Simulation summary

crystal	space group	case	theory	remark	result	observed
Na2GeBr2Cl2	Cmmm	+3% uniaxial strain along [010], other dimensions held	PBE0	-	computed smallest direct gap 4.577 eV	-
AlSb	-	-2.4% biaxial strain in the (001) plane	rSCAN	-	volume 28.8 Å³ per atom	unstrained AlSb (F-43m): volume 28.86 Å³/atom (diffraction)
SnGe3Se3Te	Pm	-	rVV10	-	energy of formation -0.23 eV per atom	-
Co3PtAl4	R3	-	PBEsol	-	bulk modulus 176 GPa	-
TaPt	Amm2	on the lattice of MoPt	PBEsol	-	density of states within about 0.2 eV of the Fermi level 0.898 states/eV per atom	-
SrLaAu2P2	P-3m1	-1.2% uniaxial strain along [11-20]	HSE06	without LO-TO splitting	top optical phonon 260 cm⁻¹	-
Na2SbO3F	I4mm	-	r2SCAN	-	mean electron mass 0.41 electron masses	-
BaNiZnBr6	P312	-	PBEsol	-	computed band gap 1.00 eV	-
HgTe	P4_2/mnm	-	PBEsol+D3(BJ)	-	energy of formation 0.05 eV per atom	HgTe (F-43m): formation enthalpy -33.9 kJ/mol (298 K)
EuGe2-type CaSi2	P-3m1	-	PET-OMAD-S (machine-learned potential)	-	volume 20.7 Å³ per atom	volume 22.25 Å³/atom (diffraction)
Ca3AsIBr2	P4/mmm	-	MS2	-	energy of formation -1.81 eV per atom	-
HfZr3Zn4	Im-3m	-	r2SCAN	-	energy of formation -0.30 eV per atom	-
CsRb5Au2Br4	C2/m	-1% biaxial strain in the (001) plane	r2SCAN	-	lattice constant a 8.474 Å; lattice constant b 14.76 Å; lattice constant c 8.639 Å; density 4.139 g/cm³; mean distance to the nearest neighbour 3.437 Å; shortest distance from Rb to its first shell of neighbours 3.414 Å	-
CdNiSnSe4	I-4	on the lattice of CdZnSnSe4	r2SCAN	-	largest spin moment on one atom 1.290 μB	-
monoclinic AlNbO4	-	-2% biaxial strain in the (001) plane	PBEsol	-	static permittivity 11.9	unstrained AlNbO4 (C2/m): static permittivity 12 (ceramic, at microwave frequency)
WSTe	P3m1	-	rVV10	without LO-TO splitting	top optical phonon 343 cm⁻¹	-
Sn3Ge2Si	I-4m2	-	PBEsol	-	shear modulus (Hill average) 32.60 GPa; Young's modulus (Hill average) 81.70 GPa; elastic constant C11 102.7 GPa; elastic constant C12 23.80 GPa; elastic constant C13 39.25 GPa; elastic constant C33 86.50 GPa	-
MgLaCd2	Fm-3m	-	MS-B86bl	-	density of states within about 0.2 eV of the Fermi level 0.412 states/eV per atom; mean Fermi velocity 7.176 10⁵ m/s	-
Li2MgZnSb2	P-4m2	-	BEEF-vdW	without LO-TO splitting	top optical phonon 282 cm⁻¹	-
NbNi2	Cmcm	+0.8% biaxial strain in the (001) plane	r2SCAN	-	computed band gap 0.00 eV	-
Rb2AgCuTe2	P-6m2	-	PET-MAD-S 1.6+D3(BJ) (machine-learned potential)	-	energy of formation -0.71 eV per atom	-
B19 VPt	-	+1.6% uniaxial strain along [010], other dimensions held	r2SCAN	-	mean distance to the nearest neighbour 2.673 Å; shortest distance from Pt to its first shell of neighbours 2.673 Å; longest distance from Pt to its first shell of neighbours 2.794 Å	-
Sc6Zn2HgAl3	Cmmm	-	PBEsol	-	longitudinal speed of sound in a polycrystal 5.307 km/s; transverse speed of sound in a polycrystal 2.930 km/s; elastic Debye temperature 364.7 K	-
ScYS3	R3c	-	PBEsol	without LO-TO splitting	top optical phonon 341 cm⁻¹	-